{"formula": "tetragonal Al2GaN4Y", "sg": "#111", "xc": "PET-OMAD-S+D3(BJ) (machine-learned potential)", "stiffness matrix element C44 [GPa]": 49.82}
{"formula": "rhombohedral As6Ga5In", "sg": "#146", "xc": "SevenNet-0 (machine-learned potential)", "stiffness matrix element C44 [GPa]": 21.92, "Poisson's ratio ν_H in the Hill approximation": 0.304, "Vickers hardness (empirical model) [GPa]": 3.683, "longitudinal sound velocity v_l (polycrystalline) [km s⁻¹]": 4.117, "speed of sound (shear waves, polycrystal) [km s⁻¹]": 2.184, "Debye temperature derived from elastic moduli [K]": 249.5}
{"formula": "wurtzite InN", "sg": "P63mc", "xc": "SevenNet-0+D3(BJ) (machine-learned potential)", "stiffness matrix element C44 [GPa]": 41.96, "Poisson's ratio ν_H in the Hill approximation": 0.326, "Vickers hardness (empirical model) [GPa]": 7.109, "longitudinal sound velocity v_l (polycrystalline) [km s⁻¹]": 5.174, "speed of sound (shear waves, polycrystal) [km s⁻¹]": 2.630, "Debye temperature derived from elastic moduli [K]": 350.4, "experiment": "Vickers hardness 11.2 GPa, Debye temperature 660 K (298 K); InN (P63mc): C44 55 GPa (film, grazing-incidence inelastic x-ray scattering)"}
{"formula": "rhombohedral FeO4YZn", "sg": "#160", "xc": "PET-OMat-S (machine-learned potential)", "stiffness matrix element C44 [GPa]": 61.54, "Poisson's ratio ν_H in the Hill approximation": 0.326, "longitudinal sound velocity v_l (polycrystalline) [km s⁻¹]": 6.598, "speed of sound (shear waves, polycrystal) [km s⁻¹]": 3.353, "Debye temperature derived from elastic moduli [K]": 477.1}
{"formula": "tetragonal CaCdCu4S8Sn2", "sg": "#111", "xc": "PET-OMat-S (machine-learned potential)", "stiffness matrix element C44 [GPa]": 16.26}
{"formula": "tetragonal NbSi4Ti", "sg": "#139", "xc": "MACE-MPA-0 (machine-learned potential)", "stiffness matrix element C44 [GPa]": 83.78}
{"formula": "ZnTlInO4", "sg": "R3m", "xc": "SevenNet-l3i5+D3(BJ) (machine-learned potential)", "stiffness matrix element C44 [GPa]": 38.81, "Poisson's ratio ν_H in the Hill approximation": 0.375, "longitudinal sound velocity v_l (polycrystalline) [km s⁻¹]": 4.793, "speed of sound (shear waves, polycrystal) [km s⁻¹]": 2.140, "Debye temperature derived from elastic moduli [K]": 298.7}
{"formula": "trigonal Al2HfO6Sr", "sg": "#164", "xc": "MACE-MPA-0 (machine-learned potential)", "stiffness matrix element C44 [GPa]": 97.65}